Computed values

MgHgZnTe3 (space group Imm2), (100) surface, 6.7 Å film / PBEsol / ionisation energy 5.2 eV
Al6As5P(10-10) (space group P31m, no. 157), 18.1 Å slab / HSE06 / ionisation energy 5.8 eV
Bi2Se3, 2D sheet / r2SCAN+rVV10 / ionisation energy 6.2 eV
BiSbTe3 (space group R3m, no. 160), 2D sheet, 2-layer-thick film / r2SCAN+rVV10 (remark: doubtful) / ionisation energy 4.9 eV
double perovskite NbYBa2O6(110), 9.0 Å slab / PBE / ionisation energy 5.3 eV
fluorite-type BaF2(111), 7.2 Å slab / PBE / ionisation energy 7.2 eV
rhombohedral MoS2, 2D sheet, 3-layer-thick film / PBE+D3(BJ) (remark: doubtful) / ionisation energy 5.3 eV [experiment: MoS2 (2H monolayer, P63/mmc): ionisation energy = 6.02 eV (monolayer, UPS)]
SnSSe (space group C2/m), sheet, 1 layer / r2SCAN+rVV10 / ionisation energy 6.4 eV
In2Ga2AlAs5 (space group R3m), (11-20) surface, 4.1 Å film / PBEsol / ionisation energy 5.3 eV
ZrO2, slab cut parallel to the (010) plane, ca. 8 Å thick, outermost zirconium exchanged for tin / PBE / ionisation energy 5.8 eV
WSSe, neutral S vacancy in a sheet, supercell size: 36 atoms / HSE06 (remark: doubtful) / ionisation energy 5.4 eV
ordered AlP0.5As0.5(11-20) (space group R3m, no. 160), 11.8 Å slab / PBEsol / ionisation energy 5.5 eV
AlGa5Se6, sheet / PBE0@PBE (remark: doubtful) / ionisation energy 6.6 eV
Y2O3 (space group R-3c), (0001) surface, 10.1 Å film / HSE06@PBE / ionisation energy 4.8 eV
CdSiAs2 (space group R3m), (11-20) surface, 8.2 Å film / PBE / ionisation energy 4.9 eV
Ge4H, 2D sheet, bromine replacing the outermost hydrogen / HSE06 / ionisation energy 5.7 eV